Computed values

formula & symmetry & system & functional & remark & result & experiment \\
\hline
monoclinic TiV₂O₆ & No. 12 & - & r2SCAN+U & has imaginary modes & most imaginary phonon frequency -156 cm-1; highest phonon frequency 1032 cm-1; highest longitudinal phonon frequency at gamma 1022 cm-1 & - \\
alpha-TiPd & - & - & DFT-r2SCAN & without LO-TO splitting & highest zone-center phonon 224 cm-1 & - \\
orthorhombic YNiAl₂ & No. 63 & - & DFT-r2SCAN & - & rms displacement along one axis at 0 K (Y) 0.039 Å; rms displacement along one axis at 0 K (Ni) 0.042 Å; rms displacement along one axis at 0 K (Al) 0.051 Å & - \\
monoclinic YWN₃ & No. 11 & - & DFT-r2SCAN & - & mean phonon frequency (Y) 177 cm-1; mean phonon frequency (W) 189 cm-1; mean phonon frequency (N) 533 cm-1 & - \\
Ba2SrCaSe4 & P2/m & at 600 K & r2SCAN+rVV10 & - & frequency below which heat is carried (50%) 45 cm-1; frequency below which heat is carried (90%) 95 cm-1 & - \\
2H-tungsten disulphide & - & - & r2SCAN+rVV10 & - & highest mode slope 4.1 cm-1/GPa; highest mode Gruneisen parameter 0.33; least Gruneisen parameter of modes from 50 cm-1 0.13; bulk modulus 35 GPa & bulk modulus 61 GPa \\
Ba2LuNbO6 & Fm-3m & holes & r2SCAN+SOC & - & highest power factor over relaxation time (300 K) 22 ×10¹⁰ W/(m K² s); highest power factor over relaxation time (600 K) 41 ×10¹⁰ W/(m K² s); highest power factor over relaxation time (900 K) 46 ×10¹⁰ W/(m K² s) & - \\
monoclinic Li₂SO₄·H₂O & No. 4 & - & DFT-r2SCAN & - & calculated band gap 6.48 eV & - \\
CuAu-ordered In₀.₅Al₀.₅As & No. 115 & p-type carriers & r2SCAN+SOC & - & highest power factor over relaxation time (300 K) 7.8 ×10¹⁰ W/(m K² s); highest power factor over relaxation time (600 K) 29 ×10¹⁰ W/(m K² s); highest power factor over relaxation time (900 K) 59 ×10¹⁰ W/(m K² s) & - \\
monoclinic cadmium tetraphosphide & No. 14 & p-type carriers & HSE06+SOC & - & Seebeck coefficient at 300 K (doping 1e+18 per cm³) 349 μV/K; Seebeck coefficient at 300 K (doping 1e+19 per cm³) 170 μV/K; Seebeck coefficient at 300 K (doping 1e+20 per cm³) 90 μV/K; Seebeck coefficient at 300 K (doping 1e+21 per cm³) 35 μV/K & - \\
monoclinic MnTa₂S₆ & No. 12 & evaluated at temperature T = 600 K & r2SCAN+rVV10 & - & median speed (heat carriers along the worst direction) 1.2 km/s; median lifetime (heat carriers along the worst direction) 38 ps & - \\
triclinic CuMn₂CrO₆ & No. 1 & - & r2SCAN+U & - & rms displacement at 298 K (Cu, a) 0.067 Å; rms displacement at 298 K (Cu, b) 0.068 Å; rms displacement at 298 K (Cu, c) 0.066 Å; rms displacement at 298 K (Mn, a) 0.057 Å; rms displacement at 298 K (Mn, b) 0.059 Å; rms displacement at 298 K (Mn, c) 0.057 Å & - \\
monoclinic neodymium orthophosphate & No. 14 & - & DFT-r2SCAN & - & formation energy -3.26 eV/atom & formation enthalpy -1965 kJ/mol (monazite, powder, 298.15 K, high temperature drop solution calorimetry) \\
CuMgCoF6 & C2/c & - & r2SCAN+U & - & rms displacement at 298 K (Cu, a) 0.082 Å; rms displacement at 298 K (Cu, b) 0.083 Å; rms displacement at 298 K (Cu, c) 0.081 Å; rms displacement at 298 K (Mg, a) 0.087 Å; rms displacement at 298 K (Mg, b) 0.082 Å; rms displacement at 298 K (Mg, c) 0.098 Å & - \\
triclinic TeSe₃O & No. 1 & - & r2SCAN and r2SCAN+rVV10 & - & highest polar longitudinal frequency 660 cm-1 & - \\
ZnGaON & Pmc21 & at 300 K & DFT-r2SCAN & - & lattice thermal conductivity 38 W/(m K); isotopically pure lattice thermal conductivity 40 W/(m K); lattice thermal conductivity in 100 nm grains 15 W/(m K); lattice thermal diffusivity 14 mm²/s; isochoric heat capacity 2.69 MJ/(m³ K); heat capacity weighted anharmonic linewidth percent of frequency 0.94 & - \\